Calculated properties

Sm4Ba3O9 (R3) by r2SCAN -> formation enthalpy -3.3 eV/atom
zinc-blende ZnS by r2SCAN -> formation enthalpy -1.0 eV/atom; vs observed: formation enthalpy -206.1 kJ/mol
GaCsF4 (P4/mmm) by r2SCAN -> formation enthalpy -3.0 eV/atom
Cd2Pd11Ba4 (C2/m) by r2SCAN -> formation enthalpy -0.5 eV/atom
Bi2Mg2Ba (P-3m1) by r2SCAN+rVV10 -> formation enthalpy -0.8 eV/atom
Ga3Pd2Gd (P6/mmm) by r2SCAN -> formation enthalpy -0.8 eV/atom
Cs3Mg(PH2)2(PO4) (P21) by r2SCAN -> formation enthalpy -1.4 eV/atom
marcasite-type RuAs2 (Pnnm) by r2SCAN -> formation enthalpy -0.5 eV/atom